Simulation summary

Formula, Space group, System, Method, Result, experiment
Na3BrI2, "Cm, no. 8", Cm atomic arrangement with 50% mixed pairs, PET-OMat-S (machine-learned potential), formation energy -1.43 eV per atom, -
tetragonal strontium stannate, "I4/mcm, no. 140", -2.4% uniaxial strain parallel to [110], HSE06, volume 13.1 Å³ per atom, unstrained SrSnO3 (Pnma): volume 13.13 Å³/atom (diffraction)
Y4Au3Zn, P4/mmm, -2% biaxial strain in the (001) plane, HSE06, volume 22.6 Å³ per atom, -
BaCaTaNbO6, "F-43m, no. 216", -, r²SCAN+SOC, density of states within about 0.2 eV of the Fermi level 0.264 states/eV per atom, -